Calculated properties

Q: What does HSE06 hybrid DFT give for β-TaBiO4?
A: The optical permittivity ε_opt is 5.20, the RI is 2.28, the optical anisotropy Δn is 0.104, the R (below Eg) is 0.152 and the electronic polarisability is 11.4 Å³ per formula unit.

Task: estimate the r2SCAN and HSE06 result for spinel Cr2ZnSe4.
Answer: optical permittivity ε_opt 8.84, ionic part of the relative permittivity 2.37, RI 2.97, optical anisotropy Δn 0.000, R (below Eg) 0.247 and electronic polarisability 25.2 Å³ per formula unit
As measured, it has an electronic permittivity of 7.8 (antiferromagnetic distorted spinel, single crystal, Lorentz fit of infrared reflectivity up to 5000 cm-1).